Q: What does r2SCAN + Boltzmann transport with a constant relaxation time give for PdBe5 (F-43m) (crystal structure from r2SCAN) (remark: this method missed its lab check on Hall coefficients for a constant mean free path)?
A: The ordinary low-field Hall coefficient RH at 295 K (negative for electrons) is 19.9 ×10⁻¹⁰ m³/C.

Task: estimate the DFT-r2SCAN result for an H atom (neighbours Zn at 1.60 Å (which has 3 O), Zn at 1.69 Å (4 O); nearest O at 2.27 and 2.57 Å) at an O vacancy holding one H (charge 0; as H on metal; the missing O was bonded to 2 In and 2 Zn; nearest metals In at 1.8 Å, In at 2.0 Å, In at 2.5 Å, Zn at 2.5 Å and Zn at 2.8 Å) in a-In–Ga–Zn–O with cation ratio In:Ga:Zn = 5:1:6 (remark: a learned potential made the glass; it may ionize in a larger cell; this form is never the stable one in HSE06).
Answer: l = 0 component of the spin population in the atom's PAW augmentation sphere 0.018 electrons

Q: What does r2SCAN with spin–orbit coupling + Boltzmann transport with a constant mean free path give for TaPt3 (Pmmn) (relaxed using the r2SCAN functional, a the shortest axis and b the longest) (remark: the same calculation in r2SCAN missed its lab check; so anisotropic that a polycrystal's value can lie far from the mean)?
A: The 1/(e·abs(mean RH)) at 295 K is 2.21 ×10²² cm⁻³ and the Hall mobility per nanometre of carrier mean free path (T = 295 K) is 1.53 cm² V⁻¹ s⁻¹.

Q: What does ωB97X-D3(BJ) give for gaseous i-Si4H10⁻ (doublet, anion of: isotetrasilane)?
A: The lowest Hirshfeld spin population on one silyl ligand is 0.05 and the highest Hirshfeld spin population on one silyl ligand is 0.30.

Q: What does DFT-PBEsol give for α-ThSi2-type LaSi2?
A: The unit-cell edge length a is 4.2625 Å and the c lattice constant is 13.8692 Å.
Experiment gives it a = 4.3, c = 13.84 Å.

Task: estimate the r2SCAN+rVV10 result for the reaction Hf* + 4 F* + C2H6(g) → HfF3(C2H5)(g) + HF(g) at the added Hf atom (originally bonded to 6 F) on HfF4(100) carrying one additional HfF4 formula unit (periodic surface cell, 1.52 nm² in area) (remark: this method missed its lab check on which materials etch).
Answer: overall reaction energy per removed atom 4.46 eV

Q: What does LDA on r2SCAN+rVV10 geometries give for co-substituted Si_Al–C_N pair at the 180° (21-30) DW in wurtzite-phase AlN (IDB* structure, kink-kink separation 2.5 cells, kink-mediated wall motion using the existing kinks, charge q = 0, defect at (0.333, 0.667, 0) + (0.333, 0.667, -0.5) in nonpolar-parent fractional coordinates, areal density 1/(82 Å²) on the wall) (remark: not checked against measurements)?
A: The activation energy of the single wall step that crosses the defect, taken in the easier direction is 0.440 eV, the energy barrier for the domain wall to step through the defect in the harder direction is 1.120 eV, the overall energy barrier for the domain wall to pass the defect, easier direction is 1.148 eV, the overall barrier to wall passage through the defect, higher-barrier direction is 1.931 eV and the clean-wall barrier for an equal wall area is 0.976 eV.

Q: What does r2SCAN on HSE06 geometries give for a substitutional Cl impurity (Cl_C) in cubic diamond (C) (charge 0, spin 3/2, about C2v symmetry, nucleus: C with 4 C at 1.52 to 1.55 Å, 4.58 Å from the atom with the most spin, mean of 2 alike) (remark: the ground state is unsure)?
A: The atomic spin population (Voronoi partitioning) is 0.026 electrons.

Q: What does r2SCAN-D4/SMD//B3LYP-D4 give for the aqueous oxidation of the Si-Si bond of SiH3-SiH3 (a cluster model of silicon) by H2SO5 (one-step oxidation by 1 molar preassociated etchant with 3 added explicit waters) (remark: this method missed its lab check)?
A: The largest free energy barrier at 25 °C measured from the reactants or any preceding minimum is 82.9 kJ/mol and the log10(k_Eyring/s⁻¹) per bond at 25 °C with 1 mol/L pre-associated etchant is -1.7.

Task: estimate the DFT-PBEsol result for the ledge along [3-31] on the (110)-oriented surface of MoSi2 (C11b structure, unreconstructed, one layer high, from the vicinal (3 2 -3) surface with terraces 5.6 Å wide, mean over the Si atoms with 8 neighbours within 3.13 Å).
Answer: outward relaxation perpendicular to the vicinal surface relative to the bulk-terminated position -0.04 Å and mean bond strain with respect to the bulk crystal -1.1 %

Q: What does B2GP-PLYP-D3(BJ)//ωB97X-D3(BJ) give for the gas-phase dissociative ionization e⁻ + TiCp(NMe2) → Ti(NMe2)⁺ + Cp + 2 e⁻ (remark: not checked against measurements; an electronic state is unsure)?
A: The thermochemical threshold at 0 K is 10.34 eV.

Q: What does ωB97X-D3(BJ) give for gaseous CuCl(PMe3)⁺ (doublet, cation of: chloro(trimethylphosphine)copper)?
A: The zero-point energy is 3.175 eV.

Q: What does DFT-HSE06 give for layered La-doped Pca2₁ ZrO2, La on 6.25% of cation sites filling adjacent cation planes ⊥ b in turn, with compensating vacancies on 1.56% of O sites (no applied stress, Zr30La2O63 model cell, single-domain crystal, axis convention: 1 the longest axis, 3 parallel to P on the fluorite-referenced branch) (remark: not checked against measurements)?
A: The stiffness matrix element C11 is 306 GPa, the stiffness matrix element C22 is 371 GPa, the stiffness matrix element C33 is 373 GPa, the stiffness matrix element C23 is 125 GPa, the stiffness matrix element C13 is 89 GPa and the stiffness matrix element C12 is 119 GPa.

Task: estimate the DFT-r2SCAN result for an O atom (of a hydroxyl; neighbours Ga at 1.92 Å (which has 4 O), Ga at 1.93 Å (5 O); H at 0.968 Å; 0.97 Å from the defect) at interstitial H (charge +1; as a hydroxyl; nearest metals Ga at 2.5 Å, Ga at 2.6 Å, Ga at 2.9 Å, Ga at 3.0 Å and Ga at 3.3 Å) in amorphous Ga2O3 (remark: such values missed their lab check; a learned potential made the glass; the sign means little, as η is near 1).
Answer: ¹⁷O NMR quadrupolar coupling parameter C_Q 7.41 MHz and electric field gradient asymmetry parameter 0.93

Task: estimate the binary-encounter-Bethe (BEB) theory on Hartree-Fock orbitals with an ωB97M-V threshold result for gaseous TaMeCl4 (name: tetrachloro(methyl)tantalum) (remark: not checked against measurements; Hartree-Fock's electronic state may differ from DFT's).
Answer: Maxwellian-averaged ionization rate coefficient at an electron temperature of 2 eV 2.3e-16 m³/s, Maxwellian-averaged ionization rate coefficient at an electron temperature of 3 eV 2.5e-15 m³/s, Maxwellian-averaged ionization rate coefficient at an electron temperature of 5 eV 2e-14 m³/s and Maxwellian-averaged ionization rate coefficient at an electron temperature of 10 eV 1.2e-13 m³/s

Task: estimate the DLPNO-CCSD(T)/CBS//B3LYP-D4 plus ωB97M-V/SMD solvation result for the aqueous cleavage of the Si-N bond of Si(NH2)3-N(SiH3)2 (a cluster model of silicon nitride) by HF (3 further explicit waters, etchant at 1 mol/L, associative path) (remark: this method missed its lab check; in ωB97M-V/SMD it lies below a neighboring minimum, so is no barrier from that side).
Answer: free-energy difference at 25 °C (fifth transition state, with Si–N cleavage, minus separated reactants) 14.8 kJ/mol

Q: What does optB88-vdW//rev-vdW-DF2 give for the reaction Al(N(CH3)2)3* + TiCpCl3* → Al(N(CH3)2)3Cl* + TiCpCl2* on Al-terminated γ-TiAl(110) (remark: the same calculation in rev-vdW-DF2 missed its lab check; close to its periodic image, so may depend on the cell's size)?
A: The activation barrier with respect to the separately adsorbed reactants is 0.59 eV.

Q: What does r2SCAN on HSE06 geometries give for Se on O's site in α-quartz SiO2 (P3221) (charge -1, spin 1/2, about C1 symmetry, nucleus: O with 2 Si at 1.59 to 1.67 Å, 1.67 Å from the atom with the most spin) (remark: this charge is never the stable one)?
A: The ¹⁷O quadrupole coupling constant is -4.95 MHz and the atomic spin population (Voronoi partitioning) is 0.017 electrons.

Q: What does DFT-PBEsol give for β-ZrSi (c < a < b setting)?
A: The unit-cell edge length a is 3.732 Å, the cell length b is 9.880 Å and the c lattice constant is 3.742 Å.
As measured, ZrSi (Cmcm) has a = 3.764, b = 9.917, c = 3.748 Å (diffraction, on the paper's own axes).

Task: estimate the HSE06 (relaxed in HSE06) result for H_i in low-density a-InGaZnO4 (ρ = 4.75 g/cm³) (realization no. 4 of the 168-atom cell, electron chemical potential at the CBM, atomic reference ½H2) (remark: a learned potential made the glass; the activation energy is too high, to judge by measurements).
Answer: sum of the lowest formation energy and the long-range migration barrier, charge +1 0.58 eV

Task: estimate the a collision-limit estimate on CCSD(T)//PBE0-D3(BJ) result for the gas-phase reaction TiCpH3 → TiCpH2 + H (remark: not checked against measurements).
Answer: log10 of the upper-bound first-order rate constant (s⁻¹) in the high-pressure limit at 200 °C -9.1, log10 of the upper-bound first-order rate constant (s⁻¹) in the high-pressure limit at 300 °C -4.4 and log10 of the upper-bound first-order rate constant (s⁻¹) in the high-pressure limit at 400 °C -1.0

Task: estimate the DFT-r2SCAN result for interstitial Co (Co_i) in monoclinic HfO2 (P2_1/c) (net magnetization 2 μB (q = +1), 1 μB (q = 0), metastable geometry for q = +1) (remark: such barriers missed their lab check, and real ones can be far lower).
Answer: ΔEb for electron capture, q = +1 (classical, from potential energy curves along the configuration coordinate) 0.00 eV and electron capture barrier from Marcus theory (initial charge state +1) 0.00 eV

Task: estimate the RPBE//rev-vdW-DF2 result for the reaction CoCl2* → CoCl* + Cl* on Si-terminated CoSi2(111).
Answer: activation barrier relative to the adsorbed reactant 0.31 eV and transition-state energy referenced to the vapor-phase reactant -2.06 eV

Task: estimate the rev-vdW-DF2 result for the reaction of adsorbed IrCl with adsorbed H to give adsorbed Ir and adsorbed HCl on Al/Ir-terminated IrAl(110) (remark: this method missed its lab check).
Answer: activation barrier with respect to the separately adsorbed reactants 2.03 eV

Task: estimate the optB88-vdW//rev-vdW-DF2 result for the dissociation of adsorbed CH2CHC(O)CHCCC into adsorbed CH2CC(O)CHCCC and H on Ir(211) (remark: the same calculation in rev-vdW-DF2 missed its lab check; the barrier may be far too high, as the path may not begin at the reactant's lowest pose).
Answer: activation barrier relative to the adsorbed reactant 0.82 eV

Q: What does ωB97X-D3(BJ) give for gaseous SnMe2(iPr)⁻ (singlet, anion of: isopropyldimethyltin)?
A: The zero-point energy is 4.414 eV.

Q: What does LAK on r2SCAN geometries give for SnO2 (P42/mnm) with a substitutional hydrogen concentration of 1.1×10²¹ cm⁻³ (2.08% of the oxygen positions) (periodically repeated neutral dopants, lattice constants fixed at the undoped r2SCAN values, no SOC) (remark: the same calculation in HSE06 missed its lab check)?
A: The Moss–Burstein shift from rigid-band filling of the pure host to the same electron concentration is 1.445 eV, the m*_opt (undoped host, rigid bands, same electron concentration) is 0.408 m_e and the rigid-band unscreened plasma energy of the pristine host at equal electron density is 1.97 eV.

Q: What does r2SCAN+rVV10 give for one CH4 molecule in Si46N32C26H28 model of a-SiCN:H at 21 at% H (bottleneck site of one cell, centred 1.33 Å from the nearest atom of the original gas-free glass, encircled by 7 Si, 5 C and 2 N ring atoms, nearest contact hydrogen to hydrogen at 1.50 Å) (remark: the glass is a bond-switching model; bonds of the glass change; for the intact gas, which may also react with the glass)?
A: The hopping distance for the barrier crossing is 5.3 Å, the maximum host-atom displacement between the endpoints of the migration step is 0.3 Å, the barrier height of that single hop above the higher of its two minima, at coarser numerical settings is 1.03 eV and the single-hop migration barrier from the deeper site (coarser settings) is 3.62 eV.

Task: estimate the r2SCAN+rVV10 result for the etch step COF2(g) → COF (on 1 Mg and 1 O) + F (on 2 Mg) (COF2 breaking its C-F bond) on pristine MgO(100) (simulation box with 1.41 nm² in-plane area) (remark: the saddle covers only a later part of the step; the saddle may be that of another motion; charges from the smooth valence density).
Answer: transition-state Bader charge summed over all atoms of the incoming gas -0.42 e

Q: What does transition-state theory with Eckart tunneling on PBE0-D3(BJ)//ωB97X-D3(BJ) give for the silylation channel of the gas-phase In(CH3)3 + SiH2Cl2 reaction leading to In(SiHCl2)(CH3)2 + CH4 (remark: not checked against measurements)?
A: The log10 k_HPL at 100 °C (k in cm³/molecule/s) is -31.0, the log10 k_HPL at 200 °C (k in cm³/molecule/s) is -27.7, the log10 k_HPL at 300 °C (k in cm³/molecule/s) is -25.5 and the log10 k_HPL at 400 °C (k in cm³/molecule/s) is -23.9.

Q: What does ωB97X-D3(BJ) give for the transition state of the gas-phase abstraction Si(CH3)3(N(CH3)2) + H → Si(CH3)3(N(CH2)(CH3)) + H2 (doublet reaction channel)?
A: The bond-breaking C···H distance is 1.27 Å, the bond order (Mayer) of the C–H bond undergoing cleavage is 0.61, the incipient H–H bond length is 1.07 Å and the H-H Mayer bond order (forming bond) is 0.35.

Q: What does r2SCAN-D4//ωB97X-D3(BJ) give for the polar dissociation of an isolated IrCl4 molecule to IrCl3⁺ and Cl⁻ by electron impact (remark: not checked against measurements; a ground state's spin is unsure)?
A: The thermochemical threshold at 0 K is 8.25 eV.